Computed values

Mo$_{4}$GaS$_{8}$ [F$\bar{4}$3m, no. 216] by PBE+D3 => atomic volume 17.4 Å³ per atom [measured: volume = 17.77 Å³/atom (diffraction)]
β-GaS [P63/mmc] by DFT-PBEsol => longitudinal sound speed 3.31 km/s, speed of sound (shear) 1.99 km/s, Debye characteristic temperature 171 K [measured: Debye temperature = 215 K (hexagonal)]
SmRh2 [Fd-3m] by rVV10 => lattice parameter along the a axis 7.675 Å [measured: a = 7.505 Å (diffraction)]
Fe2As [P4/nmm] by OFR2 => lattice parameter along the a axis 3.751 Å, c-axis lattice parameter 5.573 Å [measured: a = 3.63, c = 5.98 Å (C38)]
orthorhombic ZnSiN$_{2}$ by DFT-r2SCAN => calculated E$_{g}$ 3.87 eV
geikielite (TiMgO$_{3}$) [R$\bar{3}$, no. 148], based on the r2SCAN crystal structure by LC-ωPBE => calculated smallest valence-to-conduction band separation at the same k-point 10.88 eV [measured: band gap = 3.7 eV (geikielite)]
FeHoO$_{3}$ [Pnma, no. 62] by B3LYP => high-frequency dielectric constant 5.28
B$_{6}$P [R$\bar{3}$m, no. 166], based on the r2SCAN crystal structure by G₀W₀@HSE06 => calculated smallest valence-to-conduction band separation at the same k-point 3.84 eV
KInTe$_{2}$O$_{6}$ [Pnma, no. 62] by r2SCAN+rVV10, corrected for spin-orbit coupling => formation energy from the elements -1.53 eV per atom
RhAs$_{3}$ [Im$\bar{3}$, no. 204] by rev-vdW-DF2 => C33 228 GPa, C44 70.6 GPa, C66 70.6 GPa
ZnYCsSe$_{3}$ [Cmcm, no. 63] by PBE+D3 => lattice parameter along the a axis 4.113 Å, b-axis lattice constant 15.815 Å, c-axis lattice parameter 10.847 Å [measured: a = 4.141, b = 15.815, c = 10.928 Å (153 K, diffraction, on the paper's own axes)]
Au$_{2}$Nb [P6/mmm, no. 191] by PBE+D3 => atomic volume 16.9 Å³ per atom [measured: volume = 16.69 Å³/atom (diffraction)]
CaZn2N2 [P-3m1] by RPBE => calculated E$_{g}$ 0.55 eV [measured: band gap = 1.92 eV (trigonal, isostructural to CaMg2N2, ceramic, 300 K, photoluminescence)]
HgF [I4/mmm, no. 139] by RPBE => atomic volume 25.5 Å³ per atom [measured: volume = 18.25 Å³/atom (diffraction)]
CaB$_{6}$ [Pm$\bar{3}$m, no. 221] by HSEsol => C33 466 GPa, C44 43.3 GPa, C66 43.3 GPa
CdCl2-type FeCl$_{2}$ by PBE0 => formation energy from the elements -1.32 eV per atom [measured: formation enthalpy = -341.8 kJ/mol (lawrencite, 298 K)]
B1 HoN by SCAN (remark: 4f levels left out) => calculated E$_{g}$ 0.35 eV [measured: HoN (Fm-3m): smallest direct gap = 1.48 eV (film, optical spectroscopy)]
K2Ca(CO3)2 [R-3m] by revTPSS => formation energy from the elements -2.01 eV per atom
ZnGdCsTe$_{3}$ [Cmcm, no. 63] by DFT-r2SCAN (remark: in its own antiferromagnetic order) => magnetization M 0.00 μB per atom
Nb$_{2}$CuTl$_{3}$Se$_{12}$ [P2$_{1}$/c, no. 14] by SCAN => lattice parameter along the a axis 9.679 Å, b-axis lattice constant 13.513 Å, c-axis lattice parameter 17.041 Å, β 118.16 degrees
BaGd2ZnO5 [Pnma] by DFT-PBEsol => lattice parameter along the a axis 12.377 Å, b-axis lattice constant 5.724 Å, c-axis lattice parameter 7.097 Å [measured: a = 12.494, b = 5.774, c = 7.157 Å (diffraction, on the paper's own axes)]
double hexagonal close-packed La by BEEF-vdW => compression modulus 26 GPa [measured: bulk modulus = 27.9 GPa (α, dhcp)]
Ni2Si [Pnma] by DFT-PBE => compression modulus 192 GPa [measured: bulk modulus = 147 GPa (orthorhombic Pbnm, x-ray diffraction)]
beta-Ga$_{2}$Se$_{3}$ by r2SCAN+D4 => atomic volume 24.7 Å³ per atom [measured: volume = 24.56 Å³/atom (diffraction)]
cubic PbF$_{2}$ by HSEsol => TO(Γ) frequency 102 1/cm [measured: zone-centre TO phonon = 102 cm⁻¹ (fluorite, 298 K)]
A15 GaCr$_{3}$ by r2SCAN+D4 => formation energy from the elements -0.01 eV per atom [measured: formation enthalpy = -0.1223 eV/atom (powder, 298 K, direct synthesis calorimetry)]
GaMnNi$_{2}$ [Fm$\bar{3}$m, no. 225] by PBE0 => μ$_{spin}$(Ni) 1.01 μ_B, μ$_{spin}$(Mn) 4.04 μ_B [measured: ordered moment = 0.24 μB (L2_1, for Ni, extrapolated to 0 K, polarised neutron scattering), ordered moment = 2.27 μB (for Mn, 230 K, Mn on Mn site)]
Sn$_{5}$Ba [P6/mmm, no. 191] by BEEF-vdW => atomic volume 31.6 Å³ per atom
A15 IrCr$_{3}$ by RPBE (remark: in its own antiferromagnetic order) => magnetization M 0.00 μB per atom
WAg$_{2}$O$_{4}$ [Pnn2, no. 34] by r2SCAN+rVV10 (remark: the highest of several in any direction) => ω$_{LO}$(Γ) 895 1/cm
C [Fd$\bar{3}$m, no. 227] by LAK (remark: the same as without the splitting, since it has no polar mode) => highest Γ-point phonon frequency including LO-TO splitting 1342 1/cm [measured: zone-centre LO phonon = 1332 cm⁻¹ (diamond)]
monoclinic CrCl$_{3}$ by optB88-vdW => μ$_{spin}$(Cr) 2.67 μ_B [measured: CrCl3 (vacancy-ordered CdCl2 type): ordered moment = 3 μB (for Cr)]